Measurements on SrSeO4 (P21/c) find b = 7.34 Å (single crystal, single-crystal X-ray diffraction, on the paper's own axes). monazite-type SrSeO$_{4}$ was studied in DFT (PBE), where its lattice constant a equals 6.971 Å, its lattice constant b equals 7.482 Å, its lattice constant c equals 8.771 Å and its cell angle β equals 126.56 degrees.

Ba$_{3}$Ta$_{2}$Se$_{9}$ (P2$_{1}$/c, monoclinic) was studied in r2SCAN+rVV10, where its formation energy equals -1.51 eV/atom.

Measurements on AlSb (F-43m) find a formation enthalpy of -50.2 kJ/mol. Within DFT (PBE), AlSb is found to have a formation energy of -0.17 eV/atom.

In the lab, CdSe (P63mc) shows a band gap of 1.75 eV (298 K). Within rev-vdW-DF2, hexagonal CdSe is found to have a theoretical band gap of 0.43 eV.

Within r2SCAN-L, CdSiP$_{2}$ chalcopyrite (remark: without LO-TO splitting) is found to have a highest zone-center phonon frequency of 470 cm-1.

TiBr$_{2}$ (P-3m1, trigonal) was studied in AM05 (remark: it relaxed far from the starting structure), where its net magnetic moment equals 0.00 μB/atom.

In the lab, Y3Al5O12 (Ia-3d) shows a = 12.02 Å (garnet). Within DFT (PBEsol), YAG (Y$_{3}$Al$_{5}$O$_{12}$) is found to have a lattice constant a of 11.996 Å.

Within DFT (PBEsol), ZnAs (Pbca) is found to have a formation energy of -0.11 eV/atom.

In experiments on ZrS2 (P-3m1), the cohesive energy is 5.98 eV per atom (heats of formation). Within DFT (r2SCAN), 1T-ZrS2 (P-3m1) is found to have a cohesive energy of 5.64 eV per atom.

Within HSE06+D3, Ca$_{2}$AlTaO$_{6}$ (P2$_{1}$/c, monoclinic) is found to have a volume of 10.8 Å³/atom.

Within DFT (r2SCAN), TlAsS2 (P21/c) is found to have a cohesive energy of 3.05 eV per atom.

Measurements on NiNb2O6 (Pbcn) find a = 14.022, b = 5.675, c = 5.015 Å (diffraction, on the paper's own axes). Within B3LYP, NiNb2O6 (Pbcn) is found to have a lattice constant a of 14.161 Å, a lattice constant b of 5.761 Å and a lattice constant c of 5.062 Å.